| formula | symmetry | system | method | remark | result | experimental value |
|---|---|---|---|---|---|---|
| Nb2CoNi3 | Cmmm | - | PET-OMat-S (machine-learned potential) | - | average volume per atom 13.1 Å³ per atom | - |
| Sc2AsSb | R-3m, no. 166 | - | PET-OMAD-S (machine-learned potential) | - | minimum optical phonon frequency ω_min at the Γ point (imaginary modes negative) 140.5 1/cm | - |
| chromium sulfur bromide | C2/m, no. 12 | - | LDA | - | calculated E_gap 0.46 eV | CrSBr (FeOCl type, Pmmn): band gap = 1.5 eV (electronic gap, approximate) |
| SnK2SeTe | P21/m, no. 11 | - | PBEsol | - | median optical excitation energy 3.160 eV | - |
| Ni2CuIn2 | P-3m1 | -3% biaxial strain in the (0001) plane | PBEsol | - | average volume per atom 15.0 Å³ per atom | - |
| ScHI2 | R3m | +1.5% shear strain between [1-100] and [0001] | PET-OMat-S+D3(BJ) (machine-learned potential) | - | E_strain 0.089 meV atom⁻¹; shear component of the stress tensor 0.072 GPa | - |
| C10H8N2S2 | P21/c, no. 14 | at 1 gigapascals | LC-ωPBE | - | calculated minimum vertical band gap 8.716 eV | - |
| Nb5Te4 | I4/m, no. 87 | [001], [100] shear strain component = +1.12% | r2SCAN | - | avg. NN distance rNN 2.806 angstrom; shortest bond length from Te to its first coordination sphere 2.789 angstrom; largest Te–ligand distance in the first coordination shell 3.019 angstrom | - |
| Cu2Fe4Ti5Hf | I4/mmm, no. 139 | - | MACE-MPA-0 (machine-learned potential) | - | modulus of rigidity (Hill average) 60.07 GPa; isotropic Young's modulus in the Voigt–Reuss–Hill (VRH) scheme 158.3 GPa; elastic stiffness coefficient c11 229.6 GPa; elastic stiffness coefficient c12 93.09 GPa; elastic stiffness coefficient c13 114.3 GPa; elastic stiffness coefficient c33 200.2 GPa | - |
| C18H10Cl2O2S2 | P-1 | -3.6% uniaxial strain along [100] | HSE06+D3(BJ) | - | calculated E_gap 1.98 eV | unstrained C18H10Cl2O2S2 (P-1): optical gap = 2.08 eV (295 K, optical spectroscopy) |
| PdNa2Se2 | Cmc21, no. 36 | - | PET-OMat-S (machine-learned potential) | - | average volume per atom 23.3 Å³ per atom | - |
| SnTaS4 | P-6m2, no. 187 | - | r2SCAN+D3(BJ) | - | calculated E_gap 0.00 eV | - |
| GaAu2S3 | Cc, no. 9 | - | PBEsol | - | average nearest-neighbor distance at the 4-coordinate S site 2.484 angstrom | - |
| Sn3InPd2Ca2 | Cm, no. 8 | - | LDA | doubtful: it includes the strain energy of another functional's geometry | formation energy from the elements -0.73 eV atom⁻¹ | - |
| In3Rh | P42/mnm, no. 136 | at 8 gigapascals | TASK | - | average DOS within approximately ±0.4 eV of the Fermi level 0.218 states/eV per atom | - |
| Si5Ge6C | P3m1, no. 156 | - | PET-OMAD-S (machine-learned potential) | - | average volume per atom 19.7 Å³ per atom | - |
| LiNiO2 | I41/amd | - | MACE-MPA-0 (machine-learned potential) | - | average volume per atom 8.8 Å³ per atom | - |
| OsAc2LiSe6 | Fm-3m, no. 225 | - | HSE06 | - | average DOS within approximately ±0.2 eV of the Fermi level 0.798 states/eV per atom | - |
| Sn3Nb2S10 | C2/m, no. 12 | [010], [100] shear strain component = +4.5% | r2SCAN+rVV10+SOC | doubtful: the cells may differ in a second way, such as a distortion that only some of them made, so their differences needn't come from the stated change | calculated E_gap 0.47 eV | - |
| Al3AgNiPtZr3 | P-6, no. 174 | - | PBEsol | - | average DOS within approximately ±0.2 eV of the Fermi level 0.600 states/eV per atom; modulus of rigidity (Hill average) 53.20 GPa; isotropic Young's modulus in the Voigt–Reuss–Hill (VRH) scheme 142.2 GPa; elastic stiffness coefficient c11 209.6 GPa; elastic stiffness coefficient c12 90.59 GPa; elastic stiffness coefficient c13 133.4 GPa | - |
| zinc metasilicate | R32, no. 155 | - | rigid-ion Morse (force field) | without LO-TO splitting | maximum zone-center phonon frequency (no LO-TO splitting) 920 1/cm | - |
| La2LiO3H | Immm, no. 71 | [100], [010] shear strain component = +4.5% | r2SCAN | - | hole eff. mass (directional harmonic avg.) 0.972 m0; E_strain 5.009 meV atom⁻¹; shear component of the stress tensor 2.896 GPa | - |
| Ga2Ru | Fddd, no. 70 | (001) in-plane biaxial strain of +0.5% | PBEsol | - | average volume per atom 14.0 Å³ per atom | - |
| Ga2Zn3CdAg2S8 | P1, no. 1 | -1.5% [010] uniaxial strain | r2SCAN | - | hole eff. mass (directional harmonic avg.) 0.556 m0; E_strain 1.078 meV atom⁻¹; uniaxial stress (+ tensile, − compressive) -1.008 GPa | - |